Calculated properties

With r²SCANh, we obtain for Ag15GaAl16Te8S24 (P1) a volume of 23 Å³/atom.
Calculations on monoclinic Ag3HgRu4O12 (C2/m, No. 12) with DFT (r2SCAN) yield a volume of 13 Å³/atom.
With r²SCAN+rVV10, we obtain for monoclinic Rb4ZnTe5 (C2/c, No. 15) a volume of 39 Å³/atom.
Calculations on D022 TaAl3 with DFT (r2SCAN) yield a volume of 16 Å³/atom. Experimentally, TaAl3 (I4/mmm) has a volume of 15.75 Å³/atom (293 K, diffraction).
With DFT (r2SCAN), we obtain for orthorhombic Ti4V2NiPd (Pmmm, No. 47) a volume of 15 Å³/atom.
Calculations on orthorhombic ordered Sr0.5Ca0.5HfO3 (Pmc2_1, No. 26) with DFT (r2SCAN) yield a volume of 13 Å³/atom.
With DFT (r2SCAN), we obtain for monoclinic ordered Ta0.5Nb2.5Se4 (Pm, No. 6) a volume of 22 Å³/atom.
Calculations on monoclinic ordered Lu6Zr5Ge0.5Si0.5O21 (Cm, No. 8) with DFT (r2SCAN) yield a volume of 15 Å³/atom.
Calculations on cubic OsGe (P2_13, No. 198) with DFT (r2SCAN) yield a volume of 15 Å³/atom.
With r²SCAN+rVV10, we obtain for Ag2HgGeSe2S2 (C2) a volume of 24 Å³/atom.
With DFT (r2SCAN), we obtain for rhombohedral TlRh2O4 (R-3m, No. 166) a volume of 15 Å³/atom.
With DFT (r2SCAN), we obtain for orthorhombic BaSrCeO4 (Pnma, No. 62) a volume of 17 Å³/atom.
Calculations on trigonal TaIr7 (P-3m1, No. 164) (non-spin-polarized) with DFT (r2SCAN) yield a volume of 15 Å³/atom.
Calculations on rhombohedral La5Ga12 (R-3m, No. 166) with r²SCAN+rVV10 yield a volume of 23 Å³/atom.
With DFT (r2SCAN), we obtain for monoclinic OsPPo (P2_1/c, No. 14) a volume of 20 Å³/atom.
Calculations on Ta22TlGa5SnC16 (R3m) with DFT (r2SCAN) yield a volume of 13 Å³/atom.
With r²SCAN+rVV10, we obtain for monoclinic CsPa3O2N4 (C2/c, No. 15) a volume of 18 Å³/atom.
Calculations on tetragonal Co4Pt5 (I4/mmm, No. 139) with DFT (r2SCAN) yield a volume of 14 Å³/atom.
With r²SCAN+U, we obtain for triclinic Ca6VMo5O24 (P-1, No. 2) a volume of 13 Å³/atom.
Calculations on orthorhombic LiMgRuIrSi2 (P222_1, No. 17) with DFT (r2SCAN) yield a volume of 16 Å³/atom.
With r²SCANh, we obtain for Ag16B15NO32 (P1) a volume of 14 Å³/atom.
With HSE06+D3, we obtain for monoclinic AgMn16O48Cl15 (Pm, No. 6) a volume of 17 Å³/atom.
With DFT (r2SCAN), we obtain for tetragonal KBa4GeSe4 (P-42m, No. 111) a volume of 36 Å³/atom.
Calculations on Li2AgSbS4 (I-42m) with DFT (r2SCAN) yield a volume of 22 Å³/atom.
Calculations on cubic LiPtZn2 (F-43m, No. 216) with r²SCAN+rVV10 yield a volume of 13 Å³/atom.
Calculations on hexagonal FeSn with DFT (r2SCAN) yield a volume of 18 Å³/atom. In the lab, it shows a volume of 18.15 Å³/atom (diffraction).
With DFT (r2SCAN), we obtain for Pb2ZrTiO6 (P4mm) a volume of 14 Å³/atom.
With DFT (r2SCAN), we obtain for triclinic La8Bi7IO32 (P1, No. 1) a volume of 15 Å³/atom.
With r²SCAN+rVV10, we obtain for rhombohedral RaGe3 (R-3m, No. 166) a volume of 28 Å³/atom.
Calculations on hexagonal GaRhO3 (P6_3/mmc, No. 194) with DFT (r2SCAN) yield a volume of 10 Å³/atom.
With DFT (r2SCAN), we obtain for LaTiClF6 (Pnma) a volume of 16 Å³/atom.
Calculations on Ca2NiAu (Pmmn) with DFT (r2SCAN) yield a volume of 23 Å³/atom.